First-principles data

- Lu5Cr3O12 [Pmc21]: r²SCAN+U mass per unit volume 9.01 g/cm³, E_hull (compound itself excluded from the hull) 39 meV per atom
- Sr(IO3)2 [P21]: DFT (PBE) E_form -1.02 eV per atom [measured: Sr(IO3)2 (P-1): formation enthalpy = -1019.2 kJ/mol (298 K)]
- K2CuSbCl6 [Fm-3m]: r²SCAN+rVV10 mass per unit volume 3.01 g/cm³, E_hull (compound itself excluded from the hull) 56 meV per atom, cohesive energy per atom 3.12 eV per atom
- SrCoZnIn4 [P4/mmm]: r2SCAN meta-GGA mass per unit volume 6.92 g/cm³, E_hull (compound itself excluded from the hull) 174 meV per atom, cohesive energy per atom 2.64 eV per atom, total DOS at the Fermi energy 0.52 per eV per atom
- NaCl [Cmcm]: HSE06 hybrid DFT calculated electronic band gap 5.99 eV [measured: NaCl (Fm-3m): band gap = 9.1 eV]
- Ra2LaOsO6 [Fm-3m]: HSE06 hybrid DFT E_form -2.43 eV per atom
- LiYS2 [Cm]: HSE06 hybrid DFT calculated electronic band gap 0.96 eV
- MnInAlTe4 [I-4]: r2SCAN meta-GGA maximum atomic magnetic moment μ_max 4.40 μ_B, saturation magnetization 0.00 T, ferromagnetic stabilization energy relative to the lowest competing magnetic order -3 meV per magnetic atom
- Mn3Co4SiC [Pmmm]: r2SCAN meta-GGA mass per unit volume 7.47 g/cm³, cohesive energy per atom 4.73 eV per atom, total DOS at the Fermi energy 0.45 per eV per atom
- CsAlO2 [Fd-3m]: r2SCAN meta-GGA mean atomic volume 16.8 Å³ per atom [measured: volume = 16.60 Å³/atom (diffraction)]
- Y2Co15Ni2 [C2/m]: r2SCAN meta-GGA E_form -0.10 eV per atom
- 1T-Ta2CS2: r²SCAN+rVV10 mass per unit volume 9.08 g/cm³, cohesive energy per atom 7.19 eV per atom, total DOS at the Fermi energy 0.26 per eV per atom